formula	space group	system	method	remark	result	lab value
ZrHf₅N₆	P4/mmm, No. 123	-	PBEsol	-	density ρ 12.96 g cm⁻³; mean NN distance 2.243 angstrom; lattice constant a 3.178 angstrom; lattice parameter c 13.54 angstrom; mean bond length between the Zr site and its 6 nearest neighbours 2.262 angstrom	-
Cd₆SSe₅	R3, No. 146	-	r2SCAN	-	E_f -0.77 eV per atom	-
PtPd3Si4	Pm	+2.4% biaxial strain in the (010) plane	r2SCAN	-	electronic density of states near the Fermi level (within about 0.2 eV) 0.266 states/eV per atom; total energy per atom referenced to zero strain 9.934 meV per atom; average in-plane normal stress (+ tensile, − compressive) 3.986 GPa	-
HfSiO4	C2	-	LDA	-	theoretical Eg^dir 4.764 eV	-
ordered InHf₀.₅Zr₀.₅Si	P3̄m1, No. 164	at 2 GPa	PBE	-	volume per atom 19.1 Å³ per atom	-
ordered Ba₀.₅Sr₀.₅ZrO₃	Amm2, No. 38	-	PBEsol	-	lattice constant a 8.318 angstrom; b-axis lattice constant 5.884 angstrom; lattice parameter c 5.898 angstrom; density ρ 5.792 g cm⁻³; mean NN distance 2.213 angstrom; minimum distance from Zr to any other atom 2.056 angstrom	-
ordered Ba₀.₅Ca₀.₅ZrO₃	Imm2, No. 44	-	PBE	-	density ρ 5.298 g cm⁻³; mean NN distance 2.191 angstrom; lattice constant a 5.917 angstrom; b-axis lattice constant 8.238 angstrom; lattice parameter c 5.862 angstrom; minimum distance from Zr to any other atom 2.090 angstrom	-
ScIn₂Cu₃O₆	P3̄m1, No. 164	-	WC	-	conduction-band effective mass 0.51 m₀	-
pyrite-type CdSe2	Pa-3	-	LDA	-	compression modulus 64 GPa	-
Hf₂PbSrO₆	P4₂/mcm, No. 132	-	PBEsol	-	hole conductivity effective mass (directional harmonic mean) 0.586 m₀; total energy with respect to the I4̄2m-ordered phase 1.039 meV per atom	-
V₂NiBaO₇	Pmmn, No. 59	-	r2SCAN	-	magnetic moment per atom 0.29 Bohr magnetons per atom	-
Sc₃Y₂N₅	R3̄m, No. 166	-0.75% biaxial strain in the (10-10) plane	SevenNet-l3i5 (machine-learned potential)	-	total energy per atom referenced to zero strain 1.703 meV per atom; average in-plane normal stress (+ tensile, − compressive) -2.877 GPa	-
fluorite-type NiSi₂	-	-	rSCAN	-	volume per atom 13.1 Å³ per atom	volume 13.17 Å³/atom (diffraction)
8H-ZnS	-	at 6 GPa	PBEsol	-	conduction-band effective mass 0.18 m₀	ZnS (phase not stated) at ambient pressure: electron mass 0.28 m_e (at Γ)
Ge₂BiSb₃Te₈	C222, No. 21	-	PET-MAD-S 1.6 (machine-learned potential)	without LO-TO splitting	highest optical phonon frequency at Γ 152 1/cm	-
RuGa2	Fddd	on the lattice of RuAl2	r2SCAN	-	polycrystalline shear modulus in the Voigt-Reuss-Hill approximation 107.5 GPa; Hill Young's modulus EH 272.6 GPa; Voigt-Reuss-Hill Poisson ratio ν_VRH 0.268; polycrystalline P-wave velocity 5.919 km s⁻¹; polycrystalline transverse sound velocity 3.330 km s⁻¹	-
wurtzite BP	-	+3% uniaxial strain along [11-20], other dimensions held	GW (G₀W₀@PBE)	-	theoretical Eg^dir 3.209 eV	BP (F-43m): smallest direct gap 4.25 eV (film, photo- and electroreflectance)
In3GaAs4	R3m	-	PBEsol	-	volume per atom 26.9 Å³ per atom	-
MoPtSe₄	P3̄m1, No. 164	-	rev-vdW-DF2	doubtful: the average over energy may be far from the value at the Fermi level itself, and can even change the other way	electronic density of states near the Fermi level (within about 0.2 eV) 0.263 states/eV per atom	-
PbZnS2	R-3m	-	LDA	-	polycrystalline shear modulus in the Voigt-Reuss-Hill approximation 14.47 GPa; Hill Young's modulus EH 37.49 GPa; C11 84.05 GPa; C12 32.07 GPa; C13 17.12 GPa	-
WGeSi	I4mm, No. 107	+1% biaxial strain in the (001) plane	r2SCAN	-	electronic density of states near the Fermi level (within about 0.2 eV) 0.115 states/eV per atom	-
FeBi₂ScO₆	R3, No. 146	+2% biaxial strain in the (0001) plane	r2SCAN	not the ground state	largest local magnetic moment (spin contribution) 3.865 μB	-
MoSi₃O₈	P4̄m2, No. 115	at 12 GPa	PBE	-	theoretical E_gap 0.00 eV	-
ZrSi2CGe2	Cm	-	PET-OMAD-S (machine-learned potential)	without LO-TO splitting	highest optical phonon frequency at Γ 816 1/cm	-
ordered Mg₀.₇₅Hg₀.₂₅Se₀.₂₅Te₀.₇₅	R3m, No. 160	-	revTPSS	-	hole conductivity effective mass (directional harmonic mean) 0.243 m₀	-
SnTiS₃Se	P3m1, No. 156	-	r2SCAN+rVV10	-	volume per atom 22.0 Å³ per atom	-
AlGa₂As₃	Imm2, No. 44	+1.6% uniaxial strain along [010]	GLLB-SC	-	conduction-band effective mass 0.06 m₀	-
Si5C4Ge	Imm2	-2% uniaxial strain along [010]	PBEsol	-	theoretical E_gap 0.00 eV	-
VZrHfN₃	P3m1, No. 156	-2.4% biaxial strain in the (0001) plane	LDA	doubtful	electronic density of states near the Fermi level (within about 0.2 eV) 0.474 states/eV per atom	-
ordered CdS₀.₈Se₀.₂	R3m, No. 160	at 4 GPa	PBE	-	hole conductivity effective mass (directional harmonic mean) 0.331 m₀	-
Ni₃CoGe₂Si₂	Pm, No. 6	-	PBE+rVV10L	-	electronic density of states near the Fermi level (within about 0.2 eV) 0.280 states/eV per atom	-
AlB₇N₈	Cm, No. 8	+2% biaxial strain in the (001) plane	GFN1-xTB (tight binding)	-	volume per atom 6.7 Å³ per atom	-